optB88-vdW predicts that W incorporated on the Mo sublattice (site 2 of 2) in Mo3NbSe8 (Imm2, #44) (sublattice concentration 1/6) (remark: doubtful: it includes the strain energy of another functional's geometry) has a substitution energy of 0.26 eV.
LDA predicts that Al2CuNi (P4/mmm, #123) (remark: doubtful: the average over energy may be far from the value at the Fermi level itself, and can even change the other way) has an average DOS within approximately ±0.4 eV of the Fermi level of 0.237 states/eV per atom.
GGA-PBEsol gives α-cristobalite SiO2 (P41212) a volume of 14.8 Å³ per atom. In the lab, SiO2 (P41212) shows a volume of 14.27 Å³/atom (296 K, diffraction).
r²SCAN+D3(BJ) predicts that MoTiTe4 (Pmn21, #31) has a volume of 25.5 Å³ per atom.
PET-OMAD-S (machine-learned potential) gives a neutral Pb-site vacancy (site 2 of 2) in Sn2Pb3S5 (C2/m, #12) (30 atoms per supercell, pure elements as reference) a defect formation enthalpy ΔH_f of 1.13 eV.
GGA-PBE gives F incorporated on the O sublattice (6-fold site) in lanthanum(III) oxide (P-3m1, #164) (biaxial ε_∥ = -1% on (0001), doping level 1/18) a computed width of the largest electronic gap close to E_F of 3.604 eV and a computed HOMO-LUMO energy gap ΔE_HL of 0.000 eV. As measured, undoped La2O3 (P-3m1) has a band gap of 6.0 eV (indirect, approximate).
vdW-DF-C09 predicts that a neutral interstitial C atom in A15 AlMo3 (Pm-3n, #223) (supercell size: 32 atoms) has an average DOS within approximately ±0.4 eV of the Fermi level of 0.462 states/eV per atom.
GGA-PBEsol gives SnGe5C6 (P31m, #157) a volume of 12.5 Å³ per atom.
GGA-PBEsol gives a neutral Pb-site vacancy (site 2 of 2) in TiSnPb2O6 (R3m, #160) (30 atoms per supercell, pure elements as reference) a defect formation enthalpy ΔH_f of 4.83 eV.
HSE06 predicts that KBe2BO3F2 (R32) has a computed width of the largest electronic gap close to E_F of 8.131 eV and a computed HOMO-LUMO energy gap ΔE_HL of 8.131 eV. In experiments on it, the optical gap is 8.43 eV (UV absorption edge).
GGA-PBEsol predicts that the (001) surface of LiFeO2 (I41/amd) (4.1 Å film) has an average DOS within approximately ±0.2 eV of the Fermi level of 0.302 states/eV per atom, a spin polarization near E_F of -28.27 % and a largest on-site spin moment of 3.321 Bohr magnetons.
GGA-PBEsol gives Nb2Ta2C3 (R3m, #160) a computed band gap of 0.00 eV.
PET-OMat-S (machine-learned potential) predicts that Mo2W3Nb2 (C2/m, #12) (remark: without LO-TO splitting) has a maximum zone-center phonon frequency (no LO-TO splitting) of 263 cm⁻¹.
GGA-PBE gives beta-trisilicon tetranitride(0001) surface (5.9 Å thin film) an ionization potential of 6.16 eV.
GGA-PBEsol predicts that a (0001) film of VSi2 (about 8 Å thick) has a work function φ of 4.20 eV.
GGA-PBE predicts that CuAu2(0001) surface (P-3m1, #164) (13.4 Å thin film) has a ⟨d_NN⟩ of 2.690 angstrom, a z_max − z_min of the slab's atomic positions of 10.89 angstrom and a shortest interatomic distance of 2.689 angstrom.
r²SCAN gives WTiO5 (Pmn21, #31) a formation enthalpy of -2.65 eV per atom.
GGA-PBEsol gives InAl2ScY2N6 (C2/m, #12) a volume of 11.6 Å³ per atom.
GGA-PBEsol predicts that Si3GeAs4O2 (P1) has a conduction-band effective mass of 0.33 m_0.
PBE0@PBE predicts that an isolated sheet of antimony(III) bromide (R-3, #148) (1L nanosheet) has an ionization potential of 7.82 eV.
r²SCAN predicts that the (110) surface of rock-salt InN (Fm-3m) (21.4 Å film) has a γ_surf of 1.82 J/m^2.
PBE+D3(BJ) gives AlPd4RuI2 (I4/mmm, #139) an average DOS within approximately ±0.2 eV of the Fermi level of 0.841 states/eV per atom.
GGA-PBE predicts that Pb substituting for Al in GaAlN2 (R3m) (1 in 7) has a net spin magnetisation per cell of 0.926 Bohr magnetons and a largest on-site spin moment of 0.123 Bohr magnetons.
GGA-PBEsol gives SnGe2SiO8 (Pm, #6) a formation enthalpy of -1.97 eV per atom.